Computed values

Task: estimate the DFT-LDA result for tetragonal Ca3Sc2O6 in I4/mmm.
Answer: E_f -3.42 eV/atom

Q: What does r2SCAN meta-GGA give for Sc6O in P-31m (at 1.5 GPa)?
A: The density of states within about 0.2 eV of the Fermi energy is 1.409 states/eV per atom.

Q: What does PET-OMAD-S (machine-learned potential) give for tetragonal MgBeSi2P4 in I-4?
A: The volume per atom is 18.6 Å^3/atom.

Task: estimate the vdW-DF3-opt2 result for Ag4ICl3 in Pm-3m.
Answer: volume per atom 22.9 Å^3/atom

Q: What does HSE06 hybrid DFT give for orthorhombic SrYAl2 in Amm2 (remark: doubtful: it relaxed to a cell whose proportions differ from the given one's by over 8%; without LO-TO splitting)?
A: The highest phonon wavenumber at q = 0 (without LO–TO splitting) is 315 cm-1.

Q: What does PET-MAD-S 1.6 (machine-learned potential) give for Zr2Ti3VO2 in Imm2 (-3.6% uniaxial strain along [010], other dimensions held) (remark: without LO-TO splitting)?
A: The highest phonon wavenumber at q = 0 (without LO–TO splitting) is 557 cm-1.

Task: estimate the PBEsol+DMFT result for 2H-NbS2 (ε_[11-20] = +2%, uniaxial).
Answer: computed band gap 0.00 eV
In experiments on unstrained NbS2 (P63/mmc), the band gap is 0 eV (a metal, no gap).

Task: estimate the r2SCAN meta-GGA result for orthorhombic BaSnF6 in Cmme.
Answer: computed E_g^dir 5.590 eV

Task: estimate the TM result for Cs3PS3 in R3m (remark: doubtful).
Answer: electron effective mass 0.94 m_0

Q: What does rVV10 give for trigonal Zr2VS2Se4 in P3m1?
A: The lowest zone-centre optic mode frequency (negative when imaginary) is -90.51 cm-1.

Q: What does GW (G0W0@r²SCAN) give for orthorhombic ZnGeO3 in Amm2?
A: The computed band gap is 4.10 eV.

Q: What does PET-OMat-S (machine-learned potential) give for NbPd2P2 in P-3m1?
A: The second-order elastic constant C44 is 64.50 GPa, the ν_VRH is 0.349, the longitudinal wave velocity of the polycrystalline aggregate is 5.472 km s⁻¹, the v_t (polycrystal) is 2.637 km s⁻¹ and the Θ_D (elastic) is 350.4 K.